Computed values

At the hybrid DFT (HSE06) level, magnesium carbide (MgC2) (P42/mnm) (biaxial ε∥ = +1.5%, (100) plane) shows a theoretical electronic band gap of 3.88 eV.

At the SCAN0 level, C4H6 (C2/m) shows a theoretical smallest direct gap of 7.299 eV.

At the OFR2 level, chromium titanium hafnium nitride (CrTi2HfN4) (R3m) (at p = 4 GPa) shows a theoretical electronic band gap of 0.00 eV.

At the DFT (r2SCAN) level, uranium iron silicide (U2Fe3Si) (P63/mmc) shows a theoretical electronic band gap of 0.00 eV.

At the PBEsol+DMFT level, W3VO8 (Pm) (on the lattice of Ti3VO8) shows a maximum PM-phase persistent d-shell moment of 2.407 μ_B and an instantaneous d-shell moment (maximum over sites) of 2.674 μ_B.

At the DFT (r2SCAN) level, Hg1 Mg2 S2 Te1 (P3m1) (ε = +1% along [0001], all other strain components zero) shows an average nearest-neighbor distance ⟨dNN⟩ of 2.539 Å, a shortest Te nearest-neighbour distance of 2.716 Å and a first-shell Te bond distance (max.) of 2.856 Å.

At the HSE06@PBE level, Ca2 Cl1 N1 (R-3m) shows a theoretical electronic band gap of 3.67 eV.

According to hybrid DFT (HSE06), the Rh-Cu-Al compound RhCuAl3 (I4mm) has an electronic density of states near the Fermi level (within about 0.2 eV) of 0.268 states/eV per atom.

According to DFT (r2SCAN), calcium bismuth oxide (Ca3BiO6) (R-3) has an electronic density of states near the Fermi level (within about 0.2 eV) of 1.272 states/eV per atom.

According to DFT-PBEsol, lithium beryllium tin selenide (Li2BeSnSe4) (I-4) (at p = 1 GPa) has a theoretical smallest direct gap of 1.873 eV.

At the DFT-PBEsol level, HfNiGa (P-62m) shows a volume per atom of 15.0 Å³ per atom.

At the DFT (r2SCAN) level, Br1 Ca1 O6 Rh1 (P312) (remark: doubtful: two programs disagree under PBEsol) shows a conduction-band effective mass of 1.76 m_0.

According to PET-MAD-S 1.6 (machine-learned potential), Ag8In (I4/mmm) has a volume per atom of 17.9 Å³ per atom.

At the DFT-PBEsol level, calcium cobalt copper boride (CaCo3CuB) (P6/mmm) (biaxial ε∥ = -0.75%, (0001) plane) shows a volume per atom of 12.1 Å³ per atom.

At the hybrid DFT (HSE06) level, CdHg3S4 (Pc) shows a crystal density of 6.737 g/cm³, an average nearest-neighbor distance ⟨dNN⟩ of 2.560 Å, an a of 7.251 Å, a cell parameter along the b axis of 8.375 Å, a cell parameter along the c axis of 7.256 Å and a β angle of the conventional unit cell of 109.5 deg.

According to rVV10, the Ag-Sn-Bi compound AgSnBi (I4mm) (remark: without LO-TO splitting) has a maximum zone-center phonon frequency (no LO-TO splitting) of 97 cm^-1.

According to HSE06+D3(BJ), TaPt2S3Se3 (Cm) (+2.4% biaxial strain in the (100) plane) has an electronic density of states near the Fermi level (within about 0.2 eV) of 0.302 states/eV per atom.

According to DFT-PBEsol, magnesium copper gallium telluride (MgCuGaTe3) (Cm) has a Voigt–Reuss–Hill shear modulus of 18.48 GPa, a Young's modulus (Voigt–Reuss–Hill average) of 49.10 GPa, a Poisson's ratio (Voigt–Reuss–Hill average) of 0.329, a longitudinal acoustic velocity (polycrystalline average) of 3.740 km s⁻¹ and an aggregate shear-wave velocity VS of 1.890 km s⁻¹.

According to SevenNet-l3i5 (machine-learned potential), the Ru-Co-Au compound Ru6CoAu (Pm-3) has a formation energy from the elements of 0.32 eV atom⁻¹.

According to DFT-PBEsol, the Co-Pt compound CoPt4 (I4/mmm) (biaxial ε∥ = +1.6%, (001) plane) has an electronic density of states near the Fermi level (within about 0.2 eV) of 1.453 states/eV per atom, a spin polarisation near the Fermi level of -10.50 %, a max. atomic spin moment ms of 1.919 μ_B, an orbital magnetic moment μL of the most magnetic species of 0.060 μ_B and a mean in-plane normal stress in the tension-positive convention of 5.038 GPa.

At the DFT-PBEsol level, Mn2 S3 Se3 V2 (Pm) (cell parameters taken from Co2V2Se3S3) shows a net magnetic moment μ of 0.46 μB/atom.

According to DFT (r2SCAN), KRbLa2O4 (P-6m2) has a formation energy from the elements of -2.90 eV atom⁻¹.

According to DFT-PBEsol, the Fe-Pt-Au-Ir compound Fe2PtAu3Ir2 (Pmmm) has a crystal density of 17.95 g/cm³, an average nearest-neighbor distance ⟨dNN⟩ of 2.727 Å, an a of 3.930 Å, a cell parameter along the b axis of 3.931 Å, a cell parameter along the c axis of 7.676 Å and an average distance from the Au site to its 12 nearest neighbors of 2.764 Å.

At the r2SCAN50 level, S1 Te1 Zn2 (I-42d) shows a theoretical smallest direct gap of 4.998 eV.

At the revTPSS level, YTiCl6 (Fm-3m) shows a net magnetic moment μ of 0.12 μB/atom.

At the hybrid DFT (HSE06) level, Al1 As3 Ga4 Sb2 (Imm2) (biaxial ε∥ = -0.75%, (100) plane) shows a volume per atom of 24.9 Å³ per atom.

According to DFT-PBEsol, the Sc-Au-Bi compound ScAu6Bi (P4/mmm) has an electronic density of states near the Fermi level (within about 0.2 eV) of 0.472 states/eV per atom.

According to HSE06+D3(BJ), Al2 As1 B3 N4 (Imm2) has an electronic density of states near the Fermi level (within about 0.2 eV) of 0.065 states/eV per atom.

At the DFT (LDA) level, Cd4ZnS5 (I-4m2) shows a volume per atom of 22.8 Å³ per atom.

At the evGW0@r2SCAN level, CH3SiNO (Pnma) (at p = 4 GPa) shows a theoretical electronic band gap of 8.93 eV.

According to r2SCAN+SOC, uranium gold antimonide (UAuSb2) (P4/nmm) (under biaxial strain of +3% in the (001) plane, other dimensions fixed) has a net magnetic moment μ of 0.00 μB/atom. In the lab, unstrained UAuSb2 (P4/nmm) shows a saturation moment per atom of 0.2 μB (1.9 K, spontaneous magnetization).

At the PET-OMat-S (machine-learned potential) level, Ag4 Ge1 S6 Si1 (P1) (remark: without LO-TO splitting) shows a maximum zone-center phonon frequency (no LO-TO splitting) of 536 cm^-1.